According to GGA-PBEsol, the (110) GaCo2Nb2Sb surface [#122] (4.1 Å film) has a vacuum work function of 4.3 eV.
At the r2SCAN+rVV10 level, a Zn dopant on an Al site (site 2 of 3) in Al3GaN4 [#4] (1 in 12) shows a calculated largest gap near EF of 3.881 eV and a calculated energy gap between occupied and unoccupied states of 0.000 eV. Measurements on Al0.75Ga0.25N (alloy, wurtzite, P63mc) find a band gap of 5.25 eV (film, 300 K, deep-UV photoluminescence).
According to r²SCAN, Pd substituting for Ge in Hf2Ge [I4/mcm] (12.5% Pd) has a unit cell dimension a of 6.604 Å, a c lattice constant of 5.310 Å, an average bond length at the dopant site (10 nearest neighbors) of 2.798 Å and a per-atom volume change ΔV/V0 of 0.531 %.
At the r²SCAN level, Mn substituting for Fe in Sr3RuFe2O9 [P-3m1] (1 in 6) shows a unit cell dimension a of 5.495 Å, a c lattice constant of 6.742 Å, an average bond length at the dopant site (6 nearest neighbors) of 1.911 Å and a per-atom volume change ΔV/V0 of 0.021 %.
According to GGA-PBEsol, InCd6CuO8 [#111] (remark: doubtful: it relaxed to a cell whose proportions differ from the given one's by over 8%) has a DOS within ~0.4 eV of EF of 0.349 states/eV per atom, a spin polarisation of the electronic states near the Fermi level of -25.40 % and a maximum atom-resolved spin moment of 0.225 μ_B.
At the r²SCAN level, a P dopant on a Te site (next to 2 Cd and 2 Zn) in Zn2Cd3SeTe4 [#22] (1 in 12) shows a ΔE_sub of 1.5 eV.
At the rVV10 level, Hf4SSe6Te [#156] shows a DOS within ~0.4 eV of EF of 0.219 states/eV per atom.
According to HSE06, neutral In on the Ga site (site 1 of 2) in AlGaInAs3 [#5] (36-atom cell) has a calculated largest gap near EF of 1.396 eV and a calculated energy gap between occupied and unoccupied states of 1.396 eV.
At the mTASK level, a sheet of Te2As2Se [R-3m] (1 layer) shows an E_vac − E_CBM of 3.4 eV.
At the GGA-PBEsol level, an O dopant on a F site (2-fold site) in TiRb2F5 [#123] (1 in 20) shows a ΔE_sub of -0.7 eV.
According to GGA-PBEsol, the (11-20) GaNiPdBa surface [#160] (4.3 Å film) has an E_surf of 1.0 J/m^2.
According to PET-OMat-S (machine-learned potential), Ni4Sc8ZnLi3 [#139] has a mean atomic volume of 18 A^3/atom.
According to r²SCAN, the (10-11) Ag2Pt3 surface [#166] (4.8 Å film) has an E_surf of 1.7 J/m^2.
At the r2SCAN+rVV10 level, D024 Pt3Ti shows a DOS within ~0.4 eV of EF of 0.494 states/eV per atom.
According to HSE06, MnFeSnF6 [C2] has a total magnetic moment per atom of 1.0 μB per atom.
At the GGA-PBEsol level, InCuAg2Se4 [#121] shows a second-order elastic constant C33 of 61.93 GPa, a second-order elastic constant C44 of 13.00 GPa and a Hill-averaged Poisson ratio of 0.413.